Task: estimate the DFT-PBEsol result for Al4CuNi3 in R-3m.
Answer: lattice constant a 4.077 Å, lattice constant c 19.99 Å, density 6.019 g/cm³, mean distance to the nearest neighbour 2.471 Å, shortest distance from Cu to its first shell of neighbours 2.509 Å and longest distance from Cu to its first shell of neighbours 2.535 Å

Task: estimate the DFT-PBE result for an ultrathin sheet of WSSe.
Answer: lattice constant a 3.251 Å, mean distance to the nearest neighbour 2.466 Å, height between the outermost atoms 3.254 Å, shortest distance from Se to its first shell of neighbours 2.542 Å and longest distance from Se to its first shell of neighbours 2.542 Å

Q: What does DFT-PBE give for LiSbSe2 in Cm?
A: The lattice constant a is 5.771 Å, the lattice constant b is 5.724 Å, the lattice constant c is 5.918 Å, the density is 4.873 g/cm³, the mean distance to the nearest neighbour is 2.649 Å and the β of the conventional cell is 92.08 °.

Q: What does rev-vdW-DF2 give for MoPtTe4 in P-6m2?
A: The lattice constant a is 3.648 Å, the lattice constant c is 13.27 Å, the density is 8.703 g/cm³, the mean distance to the nearest neighbour is 2.734 Å, the shortest distance from Pt to its first shell of neighbours is 2.714 Å and the longest distance from Pt to its first shell of neighbours is 2.714 Å.

Task: estimate the DFT-PBE result for CuO in P4_2/mmc (ε_[001] = +1.2%, uniaxial).
Answer: lattice constant a 2.937 Å, lattice constant c 5.223 Å, density 5.865 g/cm³, mean distance to the nearest neighbour 1.965 Å, shortest distance from O to its first shell of neighbours 1.965 Å and longest distance from O to its first shell of neighbours 1.965 Å
As measured, unstrained CuO (tenorite, C2/c) has a density of 6.4 g/cm³.

Task: estimate the DFT-PBE result for Fe3Y in R-3m (biaxial ε∥ = -2.4%, (0001) plane).
Answer: lattice constant a 4.968 Å, lattice constant c 24.65 Å, density 7.274 g/cm³, mean distance to the nearest neighbour 2.564 Å, shortest distance from Fe to its first shell of neighbours 2.445 Å and longest distance from Fe to its first shell of neighbours 2.548 Å
Experiment gives unstrained Fe3Y (PuNi3 type, R-3m) a = 5.133, c = 24.6 Å.

Q: What does DFT-PBEsol give for SnSi7Ge8 in Pm (biaxial ε∥ = -1%, (100) plane)?
A: The lattice constant a is 6.901 Å, the lattice constant b is 3.928 Å, the lattice constant c is 13.02 Å, the density is 4.278 g/cm³, the mean distance to the nearest neighbour is 2.391 Å and the shortest distance from Si to its first shell of neighbours is 2.345 Å.

Q: What does DFT-PBEsol give for Ni2PtIrSi4 in Pm?
A: The lattice constant a is 5.237 Å, the lattice constant b is 3.449 Å, the lattice constant c is 5.881 Å, the density is 9.646 g/cm³, the mean distance to the nearest neighbour is 2.335 Å and the β of the conventional cell is 90.18 °.

Q: What does DFT-PBE give for GeSi2O6 in C2 (ε_[100] = +1.2%, uniaxial)?
A: The lattice constant a is 8.916 Å, the lattice constant b is 4.997 Å, the lattice constant c is 5.561 Å, the density is 3.014 g/cm³, the mean distance to the nearest neighbour is 1.645 Å and the shortest distance from Si to its first shell of neighbours is 1.627 Å.

Q: What does PBE+U give for Cs2Li3FeO4 in Ibam?
A: The lattice constant a is 5.103 Å, the lattice constant b is 10.15 Å and the lattice constant c is 12.04 Å.

Q: What does DFT-PBE give for Al4P2AsSb in Cm?
A: The lattice constant a is 13.47 Å, the lattice constant b is 4.058 Å, the lattice constant c is 7.026 Å, the density is 3.217 g/cm³, the mean distance to the nearest neighbour is 2.436 Å and the β of the conventional cell is 100.0 °.

Task: estimate the DFT (LDA) result for Pb3AsPO8 in R3m (under 4 GPa).
Answer: lattice constant a 5.407 Å, lattice constant c 19.87 Å, density 8.473 g/cm³, mean distance to the nearest neighbour 1.800 Å, shortest distance from O to its first shell of neighbours 1.538 Å and longest distance from O to its first shell of neighbours 1.697 Å

Q: What does DFT-PBE give for TiSiO4 in F-43m?
A: The lattice constant a is 7.946 Å, the density is 1.853 g/cm³, the mean distance to the nearest neighbour is 1.662 Å, the shortest distance from Si to its first shell of neighbours is 1.632 Å and the longest distance from Si to its first shell of neighbours is 1.632 Å.

Q: What does DFT-r2SCAN give for GaIn3P4 in I422 (under 0.5 GPa)?
A: The lattice constant a is 6.868 Å, the lattice constant c is 6.830 Å, the density is 5.547 g/cm³, the mean distance to the nearest neighbour is 2.705 Å and the mean distance from the P site to its 2 nearest neighbours is 2.605 Å.

Task: estimate the DFT-PBEsol result for NiVSi in F-43m.
Answer: lattice constant a 5.420 Å, density 5.745 g/cm³, mean distance to the nearest neighbour 2.347 Å, shortest distance from V to its first shell of neighbours 2.347 Å and longest distance from V to its first shell of neighbours 2.347 Å

Q: What does DFT-PBEsol give for SiGe in I-4m2?
A: The lattice constant a is 4.930 Å, the lattice constant c is 2.734 Å, the density is 5.033 g/cm³, the mean distance to the nearest neighbour is 2.558 Å and the shortest distance from Si to another atom is 2.558 Å.

Task: estimate the DFT-PBE result for TiAl4C4 in P-3m1.
Answer: lattice constant a 3.295 Å, lattice constant c 21.60 Å, density 3.334 g/cm³, mean distance to the nearest neighbour 2.017 Å, shortest distance from Al to its first shell of neighbours 1.929 Å and longest distance from Al to its first shell of neighbours 2.191 Å

Q: What does DFT (LDA) give for Pd3Sn in P-6m2?
A: The lattice constant a is 3.004 Å, the lattice constant c is 8.287 Å, the density is 11.23 g/cm³, the mean distance to the nearest neighbour is 2.685 Å, the shortest distance from Pd to its first shell of neighbours is 2.667 Å and the longest distance from Pd to its first shell of neighbours is 3.004 Å.

Task: estimate the DFT-PBEsol result for Rh.
Answer: lattice constant a 3.780 Å, density 12.66 g/cm³, mean distance to the nearest neighbour 2.673 Å, shortest distance from Rh to its first shell of neighbours 2.673 Å and longest distance from Rh to its first shell of neighbours 2.673 Å
As measured, it has a = 3.8 Å (fcc, 298 K) and a density of 12420 kg/m³ (fcc).

Task: estimate the DFT-PBEsol result for NbPb2LaO6 in Amm2.
Answer: lattice constant a 7.984 Å, lattice constant b 6.468 Å, lattice constant c 6.798 Å, density 7.021 g/cm³ and mean distance to the nearest neighbour 2.066 Å

Q: What does DFT-PBE give for VTaTi2ZrN5 in Imm2 (ε_[001] = -1.5%, uniaxial)?
A: The lattice constant a is 3.094 Å, the lattice constant b is 4.363 Å, the lattice constant c is 15.11 Å, the density is 7.958 g/cm³, the mean distance to the nearest neighbour is 2.136 Å and the shortest distance from Ta to its first shell of neighbours is 2.149 Å.

Task: estimate the DFT-r2SCAN result for Ti2CN in Cmmm.
Answer: lattice constant a 6.069 Å, lattice constant b 12.14 Å, lattice constant c 4.269 Å, density 5.141 g/cm³, mean distance to the nearest neighbour 2.128 Å and shortest distance from Ti to its first shell of neighbours 2.116 Å

Task: estimate the DFT-PBE result for CoSr2LiN2 in P4_2/mnm (FM state).
Answer: lattice constant a 5.399 Å, lattice constant c 7.375 Å, density 4.158 g/cm³ and mean distance to the nearest neighbour 2.121 Å
When CoSr2LiN2 (P42/mnm) is measured, a = 5.433, c = 7.353 Å (single crystal, 293 K, single-crystal X-ray diffraction).

Task: estimate the DFT-PBE result for NaRbH2O2 in Pm.
Answer: lattice constant a 4.296 Å, lattice constant b 4.130 Å, lattice constant c 6.149 Å, density 2.276 g/cm³, mean distance to the nearest neighbour 1.505 Å and β of the conventional cell 107.7 °

Task: estimate the DFT-PBEsol result for NbTaLi2O6 in R3 (biaxial ε∥ = -0.8%, (0001) plane).
Answer: lattice constant a 5.086 Å, lattice constant c 13.84 Å, density 6.165 g/cm³, mean distance to the nearest neighbour 1.919 Å, shortest distance from Li to its first shell of neighbours 2.011 Å and longest distance from Li to its first shell of neighbours 2.257 Å

Q: What does DFT-PBE give for Fe7Ge4 in P-6m2 (biaxial ε∥ = +0.5%, (11-20) plane)?
A: The lattice constant a is 4.075 Å, the lattice constant c is 9.995 Å, the density is 7.911 g/cm³, the mean distance to the nearest neighbour is 2.396 Å, the shortest distance from Ge to its first shell of neighbours is 2.344 Å and the longest distance from Ge to its first shell of neighbours is 2.697 Å.

Task: estimate the DFT-PBEsol result for wurtzite InAs (biaxial ε∥ = +1%, (0001) plane).
Answer: lattice constant a 4.339 Å, lattice constant c 7.020 Å, density 5.506 g/cm³, mean distance to the nearest neighbour 2.646 Å, shortest distance from As to its first shell of neighbours 2.646 Å and longest distance from As to its first shell of neighbours 2.650 Å
Experimentally, unstrained InAs (cubic, F-43m) has a density of 5.67 g/cm³ (298 K). Experimentally, unstrained InAs (wurtzite, P63mc) has a = 4.274 Å.

Task: estimate the DFT-PBE result for SnCuNiCo in P2_1/m (ε_[001] = +1.5%, uniaxial).
Answer: lattice constant a 4.676 Å, lattice constant b 4.266 Å, lattice constant c 5.430 Å, density 9.196 g/cm³, mean distance to the nearest neighbour 2.571 Å and shortest distance from Ni to its first shell of neighbours 2.544 Å

Q: What does DFT-PBEsol give for Zn5MgTe6 in Pmm2?
A: The lattice constant a is 4.334 Å, the lattice constant b is 13.04 Å, the lattice constant c is 6.120 Å, the density is 5.363 g/cm³ and the mean distance to the nearest neighbour is 2.640 Å.

Q: What does DFT-PBE give for Ni2YB2C in I4/mmm (under 10 GPa)?
A: The lattice constant a is 3.484 Å, the lattice constant c is 10.25 Å, the density is 6.406 g/cm³, the mean distance to the nearest neighbour is 1.834 Å, the shortest distance from C to its first shell of neighbours is 1.478 Å and the longest distance from C to its first shell of neighbours is 1.478 Å.
As measured, Ni2YB2C (body-centered tetragonal, I4/mmm) at ambient pressure has a = 3.53, c = 10.57 Å (single crystal, x-ray diffraction).

Task: estimate the DFT-PBEsol result for NbHf2O6 in P-3m1 (ε_[1-100] = -1.5%, uniaxial).
Answer: lattice constant a 3.490 Å, lattice constant c 8.760 Å, density 9.710 g/cm³, mean distance to the nearest neighbour 2.141 Å, shortest distance from Nb to its first shell of neighbours 2.139 Å and longest distance from Nb to its first shell of neighbours 2.162 Å

Q: What does DFT-PBEsol give for Ti2NbHfO8 in Cm (biaxial ε∥ = +1.5%, (001) plane)?
A: The lattice constant a is 12.80 Å, the lattice constant b is 3.926 Å, the lattice constant c is 6.612 Å, the density is 5.187 g/cm³, the mean distance to the nearest neighbour is 1.910 Å and the shortest distance from O to its first shell of neighbours is 1.788 Å.